Simulation summary

## CdInSbS (R3m, #160), silver substituting for cadmium (AgCd), 1 out of 7
DFT (PBEsol) results
computed HOMO-LUMO gap: 0.000 eV

## La2Ni2Ga (Cmmm, #65), neutral lanthanum vacancy defect (VLa), 30 atoms per supercell, pure elements as reference
MACE-MPA-0 (machine-learned potential) results
E_form: 3.0 eV

## Na3PuO4 (Fmmm, #69), tungsten substituting for plutonium (WPu), 1 out of 4
DFT (PBEsol) results
remark: doubtful
substitution energy E_sub: 2.5 eV

## InAl3P2As2 (Cm, #8)
r2SCAN meta-GGA results
volume per atom: 23 A^3/atom

## MgCd4S2Te3 (R3m, #160), (11-20)-oriented surface, 8.8 Å slab
BEEF-vdW results
computed bandgap energy: 1.5 eV

## Nb2WMo4 (Fmm2, #42), (100)-oriented surface, 4.7 Å slab
HISS results
near-Fermi-level density of states (DOS, window half-width ≈ 0.2 eV): 0.455 states/eV per atom

## Mo3Pd2N (P4132), (001) surface, 10.2 Å film
TASK results
vacuum work function: 3.8 eV

## La2OSe2 (Cmc21, #36)
DFT (PBEsol) results
bulk modulus K: 69 GPa

## Ga2Al2BP5 (Cm)
DFT-LDA results
median ħω of optical transitions: 4.570 eV
ΔH_mix relative to Ga2Al3P5 (Cm) and Ga2B3P5 (Cm): 56.34 meV per atom

## tetragonal Zn3P2, vanadium substituting for zinc (site 3 of 3), 1 out of 24
MACE-MPA-0 (machine-learned potential) results
substitution energy E_sub: 0.3 eV

## gray As (R-3m, #166), ultrathin sheet, layer count 2
r²SCAN+D3(BJ) results
electron affinity χ: 4.0 eV

## Cs2PbSbH (P21/m, #11)
DFT (PBEsol) results
E_f: -0.3 eV/atom

## AgZnGa (I4mm, #107), aluminum substituting for zinc (AlZn), 1 out of 9
PET-MAD-S 1.6 (machine-learned potential) results
substitution energy E_sub: 0.1 eV

## Nb2Te (P4/nmm, #129)
DFT-LDA results
near-Fermi-level density of states (DOS, window half-width ≈ 0.4 eV): 0.689 states/eV per atom

## Ti4TaRu (C2/m)
MACE-MPA-0 (machine-learned potential) results
Hill shear modulus: 51.22 GPa
E_Hill: 139.3 GPa
polycrystalline Poisson's ratio ν (Hill average): 0.360
polycrystalline P-wave velocity: 5.392 km s⁻¹
shear sound speed (polycrystalline): 2.519 km s⁻¹
Debye temperature derived from elastic moduli: 333.5 K

## Hf2SnSSe5 (P3m1, #156), aluminum substituting for tin (AlSn), 1 out of 4
SOGGA results
remark: doubtful: the moment doesn't fit the electron count, so bands are partly filled on this k-mesh
M_tot per cell: 0.735 μB
largest atomic spin magnetic moment: 0.065 μB

## TiGa2Al3 (P-4m2, #115)
r2SCAN meta-GGA results
lattice parameter a: 3.914 Å
c-axis length: 6.496 Å
crystallographic density Dx: 4.475 g/cm3
mean NN distance: 2.602 Å
average distance from Ti to its 12 nearest neighbors: 2.779 Å

## Zr2Ge, (100)-oriented film, thickness ~8 Å, Sn replacing the outermost Ge atoms
GAM results
computed bandgap energy: 0.0 eV

## MgLa3In12 (P4/mmm, #123)
HSE06 hybrid DFT results
near-Fermi-level density of states (DOS, window half-width ≈ 0.4 eV): 0.357 states/eV per atom

## Cr2Mn, (0001)-oriented film, thickness ≈ 12 Å, indexed as {111} in the underlying cubic cell
PBEsol+DMFT results
largest persistent d-electron local moment in the paramagnet: 0.683 μB
largest instantaneous d-shell moment m_inst: 2.232 μB
quasiparticle mass enhancement 1/Z: 1.495

## Ca6HfSe5S3 (Fmm2, #42)
r2SCAN meta-GGA results
CBM effective mass: 0.57 m₀

## Cr3Si-type Mo3Si, antimony substituting for silicon (SbSi), 1 out of 8
PET-MAD-S 1.6 (machine-learned potential) results
substitution energy E_sub: 1.6 eV

## CdZn2STe2 (P3m1), (11-20) surface, 6.4 Å film
r2SCAN meta-GGA results
computed bandgap energy: 2.1 eV

## InGa3N4 (P3m1)
DD-RSH-CAM results
computed largest energy gap near the Fermi level: 2.041 eV
computed HOMO-LUMO gap: 2.041 eV
expt.: InGa3N4 (alloy, P63mc): band gap 2.55 eV (film, 105 nm, 295 K, optical transmission)